Computed values

Formula, Symmetry, Case, observed, Method, V/N [Å^3/atom]
CuO2, Fd-3m, at 2 GPa, CuO2 (Fmmm) at ambient pressure: volume 18.93 Å³/atom (diffraction), SevenNet-0 (machine-learned potential), 11.4
Sn5SeTe4, No. 139, -, -, DFT-r2SCAN, 31.3
La2Se3, No. 166, -, -, MACE-MPA-0+D3(BJ) (machine-learned potential), 32.5
RbLiSe2, No. 194, -, -, DFT-PBEsol, 27.8
In4AsPSb2, No. 6, [100] axis strained uniaxially by +1%, -, PET-OMAD-S (machine-learned potential), 30.5
GeScSbSe4, No. 119, [001] axis strained uniaxially by +1.2%, -, DFT-r2SCAN, 25.1
InGaAs2, No. 156, -, -, SevenNet-l3i5 (machine-learned potential), 26.8
tetragonal Cu2HgI4, -, (100) in-plane biaxial strain of -2.4%, unstrained Cu2HgI4 (I-42m): volume 32.45 Å³/atom (diffraction), DFT (LDA), 28.7
inverse spinel Mg2SnO4, No. 74, -, -, PET-OMat-S (machine-learned potential), 12.0
TaGeSi, No. 43, [100] axis strained uniaxially by +0.5%, -, DFT-PBEsol, 15.2
rock-salt TlBr, -, -, TlBr (Pm-3m): volume 31.52 Å³/atom (diffraction), revPBE, 42.2
MgSiO3, No. 12, -, MgSiO3 (Pbca): volume 10.39 Å³/atom (diffraction), DFT-PBEsol, 9.2
OsCoSb4, No. 10, -, -, SevenNet-l3i5 (machine-learned potential), 21.1
PtCu3, No. 221, -, -, DFT-PBE, 13.0
Cd2SSe, No. 156, -, -, DFT (LDA), 25.4
Ca2GeO4, P21/c, -, "Ca2GeO4 (Pnma): volume 14.46 Å³/atom (295 K, diffraction)", rigid-ion Morse (force field), 14.5